Calculated properties

At the LDA level, BiPSeTe2 [R3m] shows a mean atomic volume of 26.5 Å³/atom.
According to r²SCAN, NiAs-type NiBi [P63/mmc] (-2% uniaxial strain along [0001]) (remark: without LO-TO splitting) has a top zone-centre optical mode of 227 1/cm.
At the GGA-PBE level, HfTaC2 [R-3m, no. 166] (uniaxial strain ε = +1.6% along [1-100]) shows a mean density of states in a window of roughly ±0.2 eV centred on EF of 0.281 states/eV per atom, an average electron speed at the Fermi level of 7.333 10⁵ m/s, a strain energy per atom of 4.395 meV per atom and a stress along the uniaxial loading direction (positive for tension) of 7.426 GPa.
According to GGA-PBE, RuCo2Cu [Cm, no. 8] ((100) in-plane biaxial strain of +1.5%) has a net magnetic moment μ of 0.96 μB per atom.
At the HSE06@PBE level, ordered Mg0.5Zn0.5O [Pmn2_1, no. 31] ((001) biaxial strain, ε∥ = +1.6%, ε⊥ = 0) shows a calculated band-gap energy of 3.43 eV. In the lab, Mg0.5Zn0.5O (alloy, P63mc) shows a band gap of 4.5 eV (film).
According to GGA-PBE, Ti2MoFe [P2/m, no. 10] has an a-axis lattice constant of 2.766 angstrom, a length of lattice vector b of 4.139 angstrom, a c-axis lattice parameter of 5.138 angstrom, a density ρ of 7.059 g/cm^3, a mean NN distance of 2.568 angstrom and a conventional unit-cell parameter β of 98.12 deg.
According to PET-OMat-S (machine-learned potential), MoMnB8 [P2/m] has a wavenumber of the lowest-lying optical phonon at the Brillouin zone centre (negative if imaginary) of 148.2 1/cm.
At the GGA-PBE level, Pb4SnSe5 [I4/mmm, no. 139] (uniaxial strain ε = +0.8% along [001]) shows a strain energy per atom of 0.634 meV per atom and a stress along the uniaxial loading direction (positive for tension) of 0.867 GPa.
At the GGA-PBE level, Ta2O5 [Cm] (-0.8% uniaxial strain along [001]) shows a mean atomic volume of 13.1 Å³/atom. In experiments on unstrained Ta2O5 (Pmmm), the volume is 12.73 Å³/atom (diffraction).
At the Tersoff (force field) level, ordered Ge0.375Si0.625 [Cmm2, no. 35] (uniaxial strain ε = +1.6% along [010]) (remark: without LO-TO splitting) shows a top zone-centre optical mode of 513 1/cm.
According to SCAN, ordered WS1.25Se0.75 [Pm, no. 6] (Pm ordered phase, 55% dissimilar pairs) (remark: doubtful: it includes the strain energy of another functional's geometry) has a formation energy from the elements of -0.72 eV per atom.
At the Stillinger-Weber (force field) level, CdHgTe2 [Pmn21] shows a wavenumber of the lowest-lying optical phonon at the Brillouin zone centre (negative if imaginary) of 42.82 1/cm.
According to GGA-PBEsol, GeSiN2O [Cc, no. 9] ((010) in-plane biaxial strain of -3%) has a calculated band-gap energy of 4.15 eV.
According to PET-OMat-S (machine-learned potential), ordered Ru3Ge0.5Sn0.5 [R-3m, no. 166] has a formation energy from the elements of 0.18 eV per atom.
At the PET-MAD-S 1.6 (machine-learned potential) level, Y6AlGaC2 [Fm-3m] shows a shear modulus (VRH average) of 65.36 GPa, a VRH Young's modulus of 156.8 GPa, an elastic stiffness coefficient c11 of 182.7 GPa, an elastic stiffness coefficient c12 of 39.29 GPa, an elastic stiffness coefficient c44 of 61.45 GPa and a Poisson's ratio (Voigt–Reuss–Hill average) of 0.200.
According to PBE+D3(BJ), ordered WS0.25Se1.75 [Pm, no. 6] (shear strain of +3.6% between the [010] and [001] directions) has a hole conductivity effective mass (directional harmonic mean) of 0.818 m_e, a strain energy per atom of 1.753 meV per atom and a tangential stress of 0.767 GPa.
According to PW91, Na2TaNbO6 [P4/mmm] (remark: doubtful) has an electron effective mass m* of 0.42 m_e.
At the PBE+D3(BJ) level, WReSe4 [P-6m2, no. 187] (at a pressure of 1 GPa) shows a net magnetic moment μ of 0.00 μB per atom.
According to HSE, half-Heusler TiPtGe [F-43m, no. 216] ((111) biaxial strain, ε∥ = +1%, ε⊥ = 0) (remark: doubtful: it includes the strain energy of another functional's geometry) has a strain energy per atom of 2.514 meV per atom.
According to r²SCAN, KScHf2O6 [Amm2, no. 38] has an a-axis lattice constant of 8.135 angstrom, a length of lattice vector b of 5.660 angstrom, a c-axis lattice parameter of 5.919 angstrom, a density ρ of 6.544 g/cm^3, a mean NN distance of 2.085 angstrom and a shortest O–neighbor distance in the first coordination shell of 1.967 angstrom.
According to r²SCAN, TaNbC2 [P-6m2] has a wavenumber of the lowest-lying optical phonon at the Brillouin zone centre (negative if imaginary) of 204.2 1/cm.
At the PBE+U level, Eu5Mn2Si6 [R-3m, no. 166] shows a mean atomic volume of 25.2 Å³/atom.
At the GGA-PBEsol level, WCoGe [P-62m, no. 189] shows a formation energy from the elements of -0.01 eV per atom.
According to GGA-PBEsol, rock-salt PbSe [Fm-3m] has a mean atomic volume of 28.4 Å³/atom. Experimentally, PbSe (Fm-3m) has a volume of 28.45 Å³/atom (120 K, diffraction).